Computed values

Experiment gives Si (Fd-3m) a volume of 20.02 Å³/atom (298 K, diffraction). According to PBEsol, Si (Pm-3m) has a volume of 15.9 Å3/atom.